{"compound": "ZnO", "space_group": "P3m1", "system": "+2.4% biaxial strain in the (0001) plane", "method": "DD-RSH-CAM", "calculated band gap [eV]": 3.7, "expt.": "unstrained ZnO (P63mc): band gap 3.2 eV (bulk)"}
{"compound": "orthorhombic SnInAu", "space_group": "#31", "method": "vdW-DF3-opt2", "density of states within about 0.4 eV of the Fermi level [states/eV per atom]": 0.428}
{"compound": "monoclinic Pb3Ca2BaS6", "space_group": "#12", "method": "WC", "volume [Å³ per atom]": 26}
{"compound": "orthorhombic ordered Sc0.25In0.5Al0.25N", "space_group": "#38", "method": "PBEsol", "remark": "without LO-TO splitting", "highest zone-center phonon [cm⁻¹]": 642}
{"compound": "monoclinic Cl (chlorine)", "space_group": "#14", "system": "at a pressure of 3 GPa", "method": "rVV10", "remark": "without LO-TO splitting", "highest zone-center phonon [cm⁻¹]": 412, "expt.": "Cl (Cmce) at ambient pressure: highest zone-centre phonon 539 cm⁻¹ (Raman spectroscopy)"}
{"compound": "rhombohedral ordered In0.8Al0.2P0.4As0.6", "space_group": "#160", "method": "HISS", "calculated band gap [eV]": 1.4}
{"compound": "3R graphite (carbon)", "system": "strained +2.25% in shear between [1-100] and [11-20]", "method": "GFN1-xTB (tight binding)", "lowest optical phonon at the zone centre (negative if imaginary) [cm⁻¹]": 763.8}
{"compound": "rhombohedral KTaO3 (KTO)", "space_group": "#148", "method": "PBEsol", "remark": "without LO-TO splitting", "highest zone-center phonon [cm⁻¹]": 776, "expt.": "KTaO3 (phase not stated): highest zone-centre phonon 837 cm⁻¹ (12 K, LO4 mode, infrared)"}
{"compound": "cubic InTe (indium monotelluride)", "space_group": "#225", "method": "BEEF-vdW", "density of states within about 0.2 eV of the Fermi level [states/eV per atom]": 0.561, "mean Fermi velocity [10⁵ m/s]": 8.308}
{"compound": "hexagonal GaInZn4O7", "space_group": "#194", "system": "+2.4% biaxial strain in (0001), no Poisson relaxation", "method": "BEEF-vdW", "energy relative to the unstrained cell [meV/atom]": 12.82, "mean in-plane stress, positive in tension [GPa]": 6.738}
{"compound": "trigonal Mn2CaP2", "space_group": "#164", "system": "uniaxial strain ε = +0.75% along [0001]", "method": "r2SCAN+SOC", "calculated band gap [eV]": 0.0}
{"compound": "monoclinic Zn3HgSnS3Te2", "space_group": "#8", "method": "r2SCAN", "lowest optical phonon at the zone centre (negative if imaginary) [cm⁻¹]": 19.42}
{"compound": "FeRh2In", "space_group": "R-3m", "system": "+1% biaxial strain in the (0001) plane", "method": "r2SCAN", "remark": "not the ground state", "volume [Å³ per atom]": 15}
{"compound": "hexagonal PbMn3", "space_group": "#194", "method": "HSE06", "magnetic moment [μB per atom]": 3.2}
{"compound": "trigonal TiTaSi2C4", "space_group": "#156", "method": "r2SCAN", "density [g/cm³]": 5.747, "mean distance to the nearest neighbour [Å]": 1.940, "lattice constant a [Å]": 3.215, "lattice constant c [Å]": 10.75, "mean distance from the Ta site to its 4 nearest neighbours [Å]": 2.054}
{"compound": "Mg6ZrS8", "space_group": "Fm-3m", "method": "PBEsol", "lowest optical phonon at the zone centre (negative if imaginary) [cm⁻¹]": 86.94, "mean electronic relative permittivity": 6.184, "mean lattice thermal conductivity at 300 K [W/(m K)]": 3.838, "mean lattice thermal conductivity at 300 K with a single isotope of each element [W/(m K)]": 3.885, "long-wavelength refractive index (mean over directions)": 2.487, "birefringence (extraordinary less ordinary index)": 0.000}
{"compound": "tetragonal TlAlK2Te4", "space_group": "#121", "method": "SevenNet-0 (machine-learned potential)", "volume [Å³ per atom]": 36}
{"compound": "Cu8Ge", "space_group": "I4/mmm", "method": "PBEsol", "density of states within about 0.4 eV of the Fermi level [states/eV per atom]": 0.301}
{"compound": "trigonal InRbAsH", "space_group": "#156", "method": "PET-OMat-S (machine-learned potential)", "remark": "without LO-TO splitting", "highest zone-center phonon [cm⁻¹]": 1354}
{"compound": "rhombohedral IrLaH6", "space_group": "#166", "system": "+2.4% biaxial strain in (11-20), no Poisson relaxation", "method": "PBEsol", "energy relative to the unstrained cell [meV/atom]": 5.461, "mean in-plane stress, positive in tension [GPa]": 3.855}
{"compound": "trigonal Sc2B", "space_group": "#164", "system": "in the Sc2C lattice", "method": "optPBE-vdW", "lowest optical phonon at the zone centre (negative if imaginary) [cm⁻¹]": 169.1}
{"compound": "Ba2AgP", "space_group": "R-3m", "method": "TASK", "hole mass (harmonic mean over directions) [m_e]": 1.283}
{"compound": "orthorhombic Al2In2N3As", "space_group": "#25", "method": "BEEF-vdW", "calculated band gap [eV]": 0.0}
{"compound": "trigonal InPd9Sb2", "space_group": "#164", "system": "strained +2.25% in shear between [0001] and [1-100]", "method": "r2SCAN", "density of states within about 0.4 eV of the Fermi level [states/eV per atom]": 0.355, "energy relative to the unstrained cell [meV/atom]": 1.246, "shear stress [GPa]": 1.077}
{"compound": "trigonal PtSn2Se6", "space_group": "#162", "method": "rev-vdW-DF2", "bulk modulus [GPa]": 33}
{"compound": "orthorhombic HfSiC2", "space_group": "#26", "method": "HSE06", "calculated smallest direct gap [eV]": 1.214}
{"compound": "trigonal InCd9Sb2", "space_group": "#164", "method": "SOGGA11", "calculated band gap [eV]": 0.0}
{"compound": "trigonal ordered Cd0.875Zn0.125Se", "space_group": "#156", "method": "r2SCAN", "lowest optical phonon at the zone centre (negative if imaginary) [cm⁻¹]": 17.03, "mean lattice thermal conductivity at 300 K [W/(m K)]": 4.518, "lattice thermal conductivity across the c axis at 300 K [W/(m K)]": 4.658, "lattice thermal conductivity along the c axis at 300 K [W/(m K)]": 4.237, "mean lattice thermal conductivity at 300 K with a single isotope of each element [W/(m K)]": 4.598}
{"compound": "In3GaSb4", "space_group": "P-4m2", "method": "PBEsol", "calculated band gap [eV]": 0.0}
{"compound": "tetragonal ordered Cs0.5Rb0.5MgSb", "space_group": "#99", "method": "HSE06", "calculated band gap [eV]": 1.5}
{"compound": "monoclinic LaAcCs2TeS3", "space_group": "#6", "method": "SCAN+rVV10", "hole mass (harmonic mean over directions) [m_e]": 0.675}
{"compound": "monoclinic Sn2TiWS8", "space_group": "#12", "method": "HSE06", "calculated band gap [eV]": 0.0}